Calculated properties

compound  symmetry  case  theory  remark  result  experiment
Ru2PtNiAl4  #166  -  PET-OMat-S (machine-learned potential)  -  lowest Γ-point phonon frequency excluding acoustic modes (imaginary reported as negative) 130.6 1/cm  -
K3ScI6  Fm-3m  -  GGA-PBE  -  volume per atom 48.1 A^3/atom  -
B2 ScRu  Pm-3m  at 16 GPa  WC  -  DOS near EF (about ±0.2 eV) 0.755 states/eV per atom; Fermi velocity averaged over the Fermi surface 5.970 10⁵ m/s  -
InGaAlSb3  #8  space group Cm (form 2) before optimization  LAK  doubtful: it includes the strain energy of another functional's geometry  E − E(Cm, form 1) -6.08 meV atom⁻¹  -
W4Mo  R-3m  +2% biaxial strain in the (0001) plane, other dimensions held  rSCAN  -  DOS near EF (about ±0.2 eV) 0.422 states/eV per atom  -
bcc iron  -  +2% biaxial strain parallel to (001)  revTPSS  -  volume per atom 11.2 A^3/atom  unstrained Fe (Im-3m): volume = 11.70 Å³/atom (8 K, diffraction)
AsSbSeTe2  #160  -  LDA  -  heat of formation -0.12 eV atom⁻¹  -
Hf3GeO8  #10  -  GGA-PBE  -  bulk modulus 205 GPa  -